Simulation summary

| Compound | Symmetry | Case | Functional | Remark | Result | measured |
|---|---|---|---|---|---|---|
| rock salt magnesium monoxide | - | - | GW (G0W0 from PBE) | - | calculated energy gap 6.90 eV | band gap = 7.8 eV (rock-salt, approximate) |
| ordered W0.5Mo0.5 | Cmmm, no. 65 | (010)-plane biaxial strain: +3% | LDA | - | near-Fermi-level density of states (DOS, window half-width ≈ 0.2 eV) 0.561 states/eV per atom; avg. Fermi velocity v_F 7.897 10⁵ m/s; ΔE vs. the undeformed cell 41.54 meV atom⁻¹; ⟨σ_∥⟩ (tension positive) 13.88 GPa | - |
| ordered Ge0.5Si0.5O2 | P1, no. 1 | P1 ordered phase, 25% dissimilar pairs | SevenNet-l3i5 (machine-learned potential) | doubtful: the cells may differ in a second way, such as a distortion that only some of them made, so their differences needn't come from the stated change | energy measured from that of the C2 ordering with an unlike-pair fraction of 75% -16.96 meV atom⁻¹ | - |
| Hg2PI | P3m1, no. 156 | - | PBE+D3(BJ) | - | ρ_calc 7.295 g/cm3; mean distance to the closest neighbouring atom 2.616 Å; lattice parameter along the a axis 4.370 Å; c lattice constant 7.695 Å; avg. 1NN shell distance (Hg site) 2.508 Å | - |
| RbNbF3 | Pm-3m, no. 221 | - | PBE+rVV10L | doubtful: a missing or small moment may come from starting with too little spin, or none | near-Fermi-level density of states (DOS, window half-width ≈ 0.4 eV) 0.992 states/eV per atom | - |
| Hg2Fe2Nb2O9 | P-3c1, no. 165 | - | PBE+U | - | highest spin moment of any atom 4.280 Bohr magnetons | - |
| CaCoGeO4 | Pnma, no. 62 | - | PBE+U | - | net magnetic moment μ 0.43 Bohr magnetons per atom | - |
| Fe2CoPd | P4/mmm, no. 123 | - | LDA | - | DOS at the Fermi level 1.032 states/eV per atom; spin polarization near the Fermi level -48.87 %; highest spin moment of any atom 2.589 Bohr magnetons | - |
| rhombohedral Sb | R-3m | - | PBEsol+SOC | doubtful | near-Fermi-level density of states (DOS, window half-width ≈ 0.2 eV) 0.083 states/eV per atom | - |
| BSbO4 | P3121, no. 152 | - | PBEsol+D3 | - | ΔH_f -1.62 eV per atom | - |
| h-BN | P63/mmc | - | GW (G0W0 from PBE) | - | calculated smallest valence-to-conduction band gap at the same k-point 5.233 eV | BN (hexagonal (layered), P63/mmc): smallest direct gap = 6.42 eV (film, 300 K, photocurrent excitation spectroscopy) |
| ordered PtRuGe0.5Si1.5 | Pm, no. 6 | - | r²SCAN | - | shortest Si–neighbor distance in the first coordination shell 2.406 Å; distance from silicon to the furthest atom in its first coordination sphere 2.766 Å | - |
| Pb4SeTe3 | R-3m | - | HSE06 | - | calculated smallest valence-to-conduction band gap at the same k-point 1.153 eV | - |
| β-Si3N4 | P63/m | -1.2% biaxial strain in the (0001) plane | GFN1-xTB (tight binding) | - | ΔE vs. the undeformed cell 4.216 meV atom⁻¹; ⟨σ_∥⟩ (tension positive) -5.021 GPa | - |
| ordered HfSe0.5Te1.5 | P3m1, no. 156 | under 6 GPa pressure | rVV10 | - | calculated energy gap 0.00 eV | - |
| ordered Ge0.3Si0.7 | Cm, no. 8 | - | LDA | - | ΔH_f 0.01 eV per atom | - |
| Ti2V2Si3Pd | Pm | -1% uniaxial strain along [001] | r²SCAN | - | lattice parameter along the a axis 5.140 Å; length of lattice vector b 3.615 Å; c lattice constant 6.265 Å; ρ_calc 5.550 g/cm3; mean distance to the closest neighbouring atom 2.461 Å; shortest Pd–neighbor distance in the first coordination shell 2.357 Å | - |
| NaBaTiBiO6 | F-43m, no. 216 | - | PBE+U | - | calculated smallest valence-to-conduction band gap at the same k-point 0.780 eV | - |
| ordered GeS1.75Se0.25 | P3m1, no. 156 | (0001)-plane biaxial strain: +3% | r²SCAN+D3(BJ) | - | calculated smallest valence-to-conduction band gap at the same k-point 0.877 eV | - |
| MnPd2Sb | Fm-3m | on the lattice of MnNi2Sb | SevenNet-l3i5 (machine-learned potential) | - | elastic tensor component C11 322.5 GPa; elastic tensor component C12 383.2 GPa; elastic tensor component C44 92.66 GPa | - |
| WTi2VO8 | Pmmm, no. 47 | - | PBE | - | net magnetic moment μ 0.17 Bohr magnetons per atom | - |
| BaSrZrTiO6 | F-43m | at 5 GPa | optB88-vdW | - | volume 13.2 Å³/atom | - |
| MgCd2S2Se | P3m1, no. 156 | - | HSE06@PBE | - | calculated energy gap 1.99 eV | - |
| CuZnO2 | P3m1, no. 156 | - | MACE-MPA-0 (machine-learned potential) | - | volume 12.0 Å³/atom | - |